1. LaCrGa5 (P4/mmm): r2SCAN d<sub>NN</sub>(Cr–Ga) 2.60 Å, nearest-neighbour spacing d(Ga–Ga) 2.67 Å, d<sub>NN</sub>(La–Ga) 3.14 Å
2. ScMnPd<sub>14</sub> intermetallic (P4/mmm, No. 123): r2SCAN d<sub>NN</sub>(Mn–Pd) 2.76 Å, nearest-neighbour spacing d(Pd–Pd) 2.76 Å, d<sub>NN</sub>(Sc–Pd) 2.77 Å
3. Pu(HF<sub>2</sub>)F<sub>3</sub> (C2/c, No. 15): r²SCAN+rVV10 effective mass of holes in the b direction 14 m_e, a-axis hole effective mass 34 m_e
4. UO<sub>2</sub>(HSO<sub>4</sub>)<sub>2</sub> (P2<sub>1</sub>/c, No. 14): r2SCAN average partial charge on uranium by Bader partitioning 3.16 e, average partial charge on hydrogen by Bader partitioning 0.67 e, average partial charge on sulfur by Bader partitioning 4.10 e, average partial charge on oxygen by Bader partitioning -1.27 e
5. Sr<sub>3</sub>CaSb<sub>2</sub> (strontium calcium antimonide) (Immm, No. 71): r²SCAN+rVV10 real part of the dielectric function at 633 nm 8.7, dielectric loss factor ε″ at 633 nm wavelength 3.6
6. Ca2NiTe4O10Cl2 (P-1): r²SCAN+U rigidity modulus 24.3 GPa, modulus of elasticity 62.7 GPa, Poisson's ratio σ 0.29, volumetric mass density 4.63 g/cm3, B 47.4 GPa, universal anisotropy factor A<sub>U</sub> 1.2
7. perovskite-type HoRh<sub>3</sub>B: r2SCAN volume per atom 14.4 Å^3/atom; vs measured: volume = 14.40 Å³/atom (diffraction)
8. MnV(PO<sub>4</sub>)<sub>2</sub>F<sub>2</sub> (P-1, No. 2): r²SCAN+U volume scaling exponent of the magnetic moment 0.09, B 55.4 GPa
9. Nb<sub>5</sub>In intermetallic (P4/mmm, No. 123): r2SCAN volume per atom 18.6 Å^3/atom
10. Ca<sub>2</sub>Rh<sub>3</sub>AlSi<sub>4</sub> (calcium rhodium aluminum silicide) (P-4m2, No. 115): r2SCAN CIE 1976 lightness 78, color coordinate a* 7, b* 13, CIELAB chroma 15
11. BaGa<sub>4</sub> intermetallic (I4/mmm, No. 139): r2SCAN principal EFG component V<sub>zz</sub> at the Ba site 4.02 ×10²¹ V/m², Ba quadrupolar asymmetry parameter η<sub>Q</sub> 0.00, Ba NQCC (absolute value) 23.0 MHz, maximum barium nuclear quadrupole resonance (NQR) frequency 11.5 MHz
12. NaGeO(AsO4) (C2/c): HSE06 theoretical smallest direct band-gap energy E<sub>g</sub>,dir 4.39 eV, theoretical SOC-corrected band gap 4.35 eV
13. MnRh<sub>6</sub>Pt intermetallic (P4/mmm, No. 123): r2SCAN Mn-site μ<sub>spin</sub> magnitude (incl. SOC) 3.73 Bohr magnetons
14. Cs<sub>2</sub>Cu<sub>2</sub>Sb<sub>2</sub>Se<sub>5</sub> (P-1, No. 2): r²SCAN+rVV10 energy separation between the two highest valence bands 0.21 eV
15. RaGdFe<sub>2</sub>O<sub>5</sub> (radium gadolinium iron oxide) (P4/mmm, No. 123): r²SCAN+U shifted to the HSE06 gap n<sub>∞</sub> 2.64, electronic part of the relative permittivity (ε<sub>el</sub>) 6.97, long-wavelength birefringence 1.015, refractive-index anisotropy at 589 nm 1.879, direct absorption onset at α = 1 μm⁻¹ 1.52 eV, theoretical energy difference ΔE (absorption onset minus band gap) 0.03 eV
16. Na<sub>3</sub>CoSc<sub>3</sub>O<sub>8</sub> (sodium cobalt scandium oxide) (R-3m, No. 166): r²SCAN+U DOS effective mass m<sub>d</sub>* of the conduction band 1.7 m_e, N<sub>c</sub> at 300 K 5.6e+19 cm⁻³, spacing of the two lowest conduction bands in the spin channel of the CBM 0.22 eV, valence-band hole effective mass 3.6 m_e, hole DOS effective mass 5.9 m_e, VB effective density of states at 300 K 3.6e+20 cm⁻³
17. BaAg<sub>2</sub>Sn<sub>2</sub> intermetallic (C2/m, No. 12): r2SCAN bulk resistivity times mean free path along the axis where the product is largest 19.1 ×10⁻¹⁶ Ω m²
18. RbNiPu<sub>2</sub>S<sub>4</sub> (rubidium nickel plutonium sulfide) (Cmcm, No. 63): r2SCAN mean Rb Bader volume 26.1 Å^3, mean Ni Bader volume 13.3 Å^3, mean Pu Bader volume 20.5 Å^3, mean S Bader volume 28.1 Å^3
19. Au<sub>3</sub>ZnGa intermetallic (P2<sub>1</sub>/m, No. 11): r2SCAN E<sub>f</sub> -0.15 eV/atom
20. LaPt2Au4 (I4/mmm): r2SCAN number of electrons in occupied 5d states per La atom 2.2, lanthanum 5d band centre (filled states only, Fermi level at zero) -3.78 eV, number of electrons in occupied 4f states per La atom 0.2, lanthanum 4f band centre (filled states only, Fermi level at zero) -3.23 eV, number of electrons in occupied 5d states per Pt atom 9.1, platinum 5d band centre (filled states only, Fermi level at zero) -2.76 eV
21. CdZnAsI (R3m): r²SCAN+rVV10 mean Cd Bader volume 23.7 Å^3, mean Zn Bader volume 18.5 Å^3, mean As Bader volume 30.7 Å^3, mean I Bader volume 42.3 Å^3
22. HfP<sub>2</sub>S<sub>8</sub> (C2/m, No. 12): r²SCAN+rVV10 m*<sub>e</sub> (∥ layers) 0.65 m_e, DOS effective mass m<sub>d</sub>* of the conduction band 1.4 m_e, N<sub>c</sub> at 300 K 4.2e+19 cm⁻³, CB1–CB2 separation 0.88 eV, valence-band hole effective mass 1.4 m_e, in-plane m<sub>h</sub>* 1.4 m_e
23. KSnBrF2 (P21/m): r²SCAN+rVV10 mean K Bader volume 20.0 Å^3, mean Sn Bader volume 25.2 Å^3, mean Br Bader volume 40.5 Å^3, mean F Bader volume 14.8 Å^3
24. Bi<sub>2</sub>NiUO<sub>8</sub> (bismuth nickel uranium oxide) (Cmmm, No. 65): HSE06 maximum absolute site-projected moment within Ni spheres 1.72 Bohr magnetons, maximum absolute site-projected moment within O spheres 0.12 Bohr magnetons
25. Ca2Ag3Zn (Cm): r2SCAN spectral reflectance R(λ) at 450 nm 72 %, spectral reflectance R(λ) at 550 nm 74 %, spectral reflectance R(λ) at 633 nm 72 %, spectral reflectance R(λ) at 650 nm 72 %
26. TiCo<sub>4</sub>Si<sub>2</sub> (titanium cobalt silicide) (P4<sub>2</sub>/mnm, No. 136): r2SCAN volumetric mass density 6.68 g/cm3
27. AuAsO<sub>2</sub> (C2, No. 5): r²SCAN+rVV10 shifted to the HSE06 gap index of refraction along b at a wavelength of 589 nm 2.08, refractive index (589 nm, nearly ⊥ bc plane) 2.38, n(589 nm) at 6° from c 3.08
28. Zr3Au4 (I4/mmm): r2SCAN interband ε<sub>2</sub> averaged over 800–2500 nm 21
29. Sc<sub>4</sub>Pt<sub>3</sub>Au intermetallic (R-3m, No. 166): r2SCAN N_3d(E<sub>F</sub>) of Sc in states/(eV·Sc atom) 0.51, N_5d(E<sub>F</sub>) of Pt in states/(eV·Pt atom) 0.21, N_5d(E<sub>F</sub>) of Au in states/(eV·Au atom) 0.078
30. LiNbO<sub>3</sub> (lithium niobium oxide) (Amm2, No. 38): HSE06 theoretical bandgap 3.49 eV; vs measured: LiNbO3 (R3c): optical gap = 3.83 eV (optical absorption)
31. Na<sub>5</sub>TlF<sub>6</sub> (sodium thallium fluoride) (C2/m, No. 12): r2SCAN d<sub>NN</sub>(Na–F) 2.20 Å, d<sub>NN</sub>(Tl–F) 2.60 Å
32. CsRb<sub>2</sub>As<sub>2</sub> (cesium rubidium arsenide) (C2/m, No. 12): HSE06 maximum absolute site-projected moment within As spheres 0.15 Bohr magnetons